Calculated properties

In2IrBa (Cmcm), +0.5% equibiaxial strain in (001) by PBEsol -> mean atomic volume 25 Å³ per atom; vs experiment: unstrained In2IrBa (Cmcm): volume 25.71 Å³/atom (diffraction)
GaTi3C (Pm-3m) by OFR2 -> mean atomic volume 14 Å³ per atom
C12H8Br2AuN4 (P-1) by r²SCAN+D3(BJ) -> mean atomic volume 13 Å³ per atom
FeSnPb (Ima2), spins alternating (110) planes by HISS (remark: doubtful: this method may have relaxed the cell to another structure than the given one) -> mean atomic volume 23 Å³ per atom
Ga2TeS (P3m1), P3m1 order with 17% unlike pairs by LDA -> mean atomic volume 25 Å³ per atom
CsCl-type lanthanum antimonide by HSEsol -> mean atomic volume 30 Å³ per atom; vs experiment: LaSb (Fm-3m): volume 34.17 Å³/atom (diffraction)
SnCuCo (I4mm), external pressure of 8 GPa by r2SCAN -> mean atomic volume 14 Å³ per atom
HfZrO4 (Cmmm) by PBEsol -> mean atomic volume 13 Å³ per atom
Bi2GeN2O2 (P-3m1) by PBEsol -> mean atomic volume 17 Å³ per atom
ZnPdLa (Pnma), -1% strain applied along the [001] axis by HSE12s -> mean atomic volume 22 Å³ per atom
C2H2Cl4 (P21/c), external pressure of 2 GPa by rVV10 -> mean atomic volume 16 Å³ per atom
D019 InTi3 (P63/mmc), -0.5% equibiaxial strain in (0001) by r2SCAN -> mean atomic volume 18 Å³ per atom
SnSrS3 (Pm-3m) by LAK -> mean atomic volume 25 Å³ per atom
Nb2MoO8 (Cmm2), +3% biaxial strain in the (001) plane by r2SCAN -> mean atomic volume 15 Å³ per atom
NbAl3O7 (Pnma) by MACE-MPA-0 (machine-learned potential) -> mean atomic volume 14 Å³ per atom
CdPb5Se3Te3 (P3m1) by HSE06 -> mean atomic volume 31 Å³ per atom